B1 Cu1 Ti1 in P$\bar{3}$m1, #164, -3% (0001) biaxial strain by r2SCAN meta-GGA (remark: doubtful: the average over energy may be far from the value at the Fermi level itself, and can even change the other way) => density of states within about 0.2 eV of the Fermi level 0.512 states/eV per atom
Cu2 Hg1 S2 Se1 Si1 Te1 in P1, #1 by PET-OMAD-S (machine-learned potential) (remark: without LO-TO splitting) => highest zone-center phonon frequency 469 cm⁻¹
Hf2 O8 Ti1 Zr1 in Pm, #6, +3% axial strain along [001] at fixed cross-section by DFT (PBEsol) => calculated smallest direct gap 3.518 eV
C1 S2 in Pbcn, #60 by evGW@r2SCAN => calculated band gap 6.8 eV
Ba1 N1 Pt1 in P4$_{2}$/mmc, #131, [100]–[001] shear strain: +2.25% by r2SCAN meta-GGA => calculated band gap 0.0 eV
Kr in P63/mmc by DD-r2SCANH => calculated smallest direct gap 12.11 eV, median energy of the optical transitions 17.80 eV [experimental value: Kr (solid, Fm-3m): band gap 11.61 eV]
C$_{5}$H$_{4}$N$_{2}$O$_{3}$S$_{2}$ in P$\bar{1}$, #2 by r2SCAN+D3(BJ) => lattice constant a 5.749 Å, lattice constant b 7.332 Å, lattice constant c 8.989 Å, density 1.965 g/cm³, mean distance to the nearest neighbour 1.232 Å [experimental value: a = 5.833, b = 7.459, c = 9.197 Å (293 K, X-ray diffraction, on the paper's own axes)]
Hf2CrSi6 in C222 by MACE-MPA-0 (machine-learned potential) => volume 15 Å³ per atom
Se in C2221, -3% uniaxial strain along [010] by DFT-LDA (remark: doubtful: it relaxed to a cell whose proportions differ from the given one's by over 8%) => calculated band gap 0.3 eV [experimental value: unstrained Se (hexagonal, P3121): band gap 1.74 eV (300 K, direct)]
Li1 S2 Tm1 in R$\bar{3}$m, #166 by PET-OMat-S (machine-learned potential) => volume 20 Å³ per atom
Au1 Pd2 Sr4 in R$\bar{3}$m, #166 by vdW-DF-C09 => density of states within about 0.2 eV of the Fermi level 0.565 states/eV per atom
Y4Rh3Pt in P4/mmm by DFT-LDA (remark: doubtful: it includes the strain energy of another functional's geometry) => formation energy -0.9 eV per atom
At1 La3 O4 in P4/mmm, #123 by r2SCAN meta-GGA => onset of strong absorption (10 per μm) 4.425 eV, reflectance at 589 nm 14.76 %, refractive index at 589 nm 2.248, extinction coefficient at 589 nm 0.000, refractive index at 193 nm 2.194, extinction coefficient at 193 nm 1.581
KGaSiS4 in I-4 by HSE06 hybrid DFT => volume 25 Å³ per atom
Ge1 Ir2 Ti1 in Fm$\bar{3}$m, #225 by AM05 (remark: doubtful: it includes the strain energy of another functional's geometry) => formation energy -0.4 eV per atom
Hf2Co3Ni4 in C2/m, -1.6% biaxial strain in the (010) plane by r2SCAN meta-GGA => longest distance from Ni to its first shell of neighbours 2.780 Å, strain normal to the (010) plane 1.432 %
Ni2 Pd1 Zn1 in P4/mmm, #123 by DFT (PBEsol) => volume 12 Å³ per atom
C2 La1 Ru1 in P4$_{1}$, #76 by PET-OMat-S (machine-learned potential) => volume 15 Å³ per atom
Co6 Pt1 Rh1 in P$\bar{6}$m2, #187 by HSE06 hybrid DFT => calculated band gap 0.0 eV
N2 P1 Y2 in I4/mmm, #139 by BEEF-vdW => volume 17 Å³ per atom
Ca2 Cu1 Fe2 in Immm, #71 by r2SCAN meta-GGA (remark: not the ground state; without LO-TO splitting) => highest zone-center phonon frequency 256 cm⁻¹
Re3 Ta1 Ti1 in Fmm2, #42, -2.4% (001) biaxial strain by DFT (PBEsol) => calculated band gap 0.0 eV
Ca1 Co1 Ni1 Si2 in I$\bar{4}$m2, #119, using the CaCoNiGe$_{2}$ cell parameters by HSE06 hybrid DFT => calculated band gap 0.0 eV
GeI3 in R-3 by rev-vdW-DF2 => calculated band gap 1.5 eV
Ag1 Nb2 in Cmmm, #65 by PBEsol+DMFT => largest lasting moment of a d shell in the paramagnet 0.138 μB, largest instantaneous moment of a d shell 1.758 μB, mass enhancement of the quasiparticles 1.126
Fe1 K2 O6 Ru1 in R3m, #160, -1.5% axial strain along [0001] at fixed cross-section by HSE06 hybrid DFT => net magnetic moment 0.2 μB per atom
Cl6 Ni1 Ra1 in R$\bar{3}$m, #166 by DFT (PBEsol) => lowest optical phonon at the zone centre (negative if imaginary) -42.25 cm⁻¹
Co1 Ni4 Si3 Y2 in P$\bar{4}$m2, #115 by PET-OMat-S (machine-learned potential) => volume 15 Å³ per atom
fcc Ir in Fm-3m, +1.5% biaxial strain in the (110) plane by rMS-RPBEl => density of states within about 0.2 eV of the Fermi level 0.907 states/eV per atom, mean Fermi velocity 7.853 10⁵ m/s, energy relative to the unstrained cell 16.09 meV/atom, mean in-plane stress, positive in tension 12.00 GPa
Ba2CuO3 in Immm, -0.8% biaxial strain in the (001) plane by DFT (PBEsol) => calculated band gap 0.0 eV
S1 Te1 Y1 in Cm, #8 by r2SCAN meta-GGA => formation energy -1.6 eV per atom
As1 Ba4 Te3 in Pm$\bar{3}$m, #221, using the Ba$_{4}$AsSe$_{3}$ cell parameters by DFT (PBEsol) => bulk modulus 58 GPa